| Crystal | Symmetry | System | Functional | Cell volume per atom [Å³ per atom] | experiment |
|---|---|---|---|---|---|
| wurtzite ZnSe | P6_3mc, no. 186 | +2% biaxial strain in the (0001) plane | Stillinger-Weber (force field) | 23.3 | unstrained ZnSe (P63mc): volume = 22.39 Å³/atom (diffraction) |